First-principles data

Calculations on delafossite ScCuO2 [R-3m] with HSE06 yield a calculated largest gap near E_F of 3.631 eV and a calculated energy of the lowest unoccupied state relative to the highest occupied state of 3.631 eV. As measured, it has an optical gap of 3.88 eV (3-layer polytype, powder, UV-vis absorption spectra).
Calculations on orthorhombic Ba3 Ge2 Pt8 Sb6 Sr1 [Fmm2] with PBEsol yield a calculated VBM–CBM gap of 0.00 eV.
With r2SCAN, we obtain for a (100)-oriented slab of Ga4 La1 Ti2 (about 14 Å thick (on the ordered crystal's own axes), with Zn for the outermost Ga) a density of states within about 0.2 eV of the Fermi energy of 1.079 states/eV per atom.
With r2SCAN, we obtain for monoclinic As1 In4 N1 P2(010) [Cm] (4.0 Å film) an electron affinity (EA) of 3.64 eV.
Calculations on a neutral zirconium vacancy (next to 4 Mg and 8 Zr) in tetragonal Mg1 Zr3 [P4/mmm] (36-atom cell, Mg-rich) with r2SCAN yield an E_f of 2.08 eV.
Calculations on hexagonal Pt1 Sr1 Zn1 [P63/mmc] with PET-OMat-S (machine-learned potential) yield a bulk elastic modulus of 59 GPa.
Calculations on a neutral indium vacancy (site 1 of 2) in trigonal Ga1 In4 N6 Sc1 [P3] (36-atom cell) with r2SCAN yield a net spin magnetisation per cell of 3 μ_B and a largest atomic spin magnetic moment of 0.714 μ_B.
Calculations on monoclinic Al3 La3 Sn2 Tl1 [Cm] with r2SCAN yield a calculated VBM–CBM gap of 0.00 eV.
With r2SCAN+rVV10, we obtain for the (100) surface of Sr2Pd4P3 [I-4m2] (4.2 Å film) an electron work function of 3.87 eV.
Calculations on monoclinic Ag1 Au6 Ba2 Zn1(010) [C2/m] (6.9 Å film) with HSE06 yield an electron work function of 3.81 eV.
Calculations on tetragonal As2 Cs1 Ru2 [I4/mmm] with r2SCAN yield a bulk elastic modulus of 43 GPa.
With RS-DDH, we obtain for scheelite-type ScVO4 a calculated largest gap near E_F of 4.179 eV and a calculated energy of the lowest unoccupied state relative to the highest occupied state of 4.179 eV. In the lab, ScVO4 (I41/amd) shows an optical gap of 3.49 eV (77 K, lowest band of the luminescence excitation spectrum).
With HSE06, we obtain for tetragonal Cd2 Pb6 S1 Se6 Te1 [I4mm] a ΔH_f of -0.54 eV/atom.
With PBEsol+D3(BJ), we obtain for rhombohedral Cs1 La1 Te2(11-20) [R3m] (7.0 Å film) an IP of 3.72 eV.
With HSE06, we obtain for hexagonal B1 Ir1(11-20) [P-6m2] (4.5 Å film) an electron work function of 5.49 eV.
Calculations on a neutral oxygen vacancy in monoclinic Bi2 O2 Sr2 Te3 [C2/m] (27-atom cell, from the pure elements) with r2SCAN+D3(BJ) yield an E_f of 3.86 eV.
Calculations on a neutral aluminum-on-indium antisite in tetragonal Al2 Ga1 In2 N5 [I-4m2] (50-atom cell, from the pure elements) with HSE06 (remark: doubtful: it includes the strain energy of another functional's geometry) yield an E_f of -3.15 eV.
Calculations on monoclinic Fe3 Ni7(110) [C2/m] (13.4 Å film) with r2SCAN yield an electron work function of 4.51 eV.
With HSE06, we obtain for orthorhombic In6 Rh5(001) [Immm] (20.3 Å film) an electron work function of 4.44 eV.
Calculations on ruthenium-site gold (next to 3 La and 6 Mg) in trigonal La1 Mg1 Ru1 [P31m] (1 in 9) with HSE06 yield a density of states within about 0.4 eV of the Fermi energy of 0.416 states/eV per atom.
With PBEsol, we obtain for a neutral zinc-on-silicon antisite in hexagonal Ni3 Si2 Zn1 [P6/mmm] (36-atom cell) a density of states within about 0.4 eV of the Fermi energy of 0.432 states/eV per atom.
With HISS, we obtain for the (11-20) surface of Ba4CaTe5 [R-3m] (7.2 Å film) a calculated VBM–CBM gap of 1.86 eV.
With HSE06+D3(BJ), we obtain for a nanosheet of monoclinic Ga1 Se1 [C2/m] (2 layers) a calculated VBM–CBM gap of 2.57 eV. Experiment gives Ga1 Se1 (P-6m2) an optical gap of 2.4 eV (film, 2 layers, photoluminescence).
With r2SCAN+SOC, we obtain for a neutral H interstitial in Ru6Pt [C2/m] (35-atom cell) a density of states within about 0.4 eV of the Fermi energy of 0.953 states/eV per atom.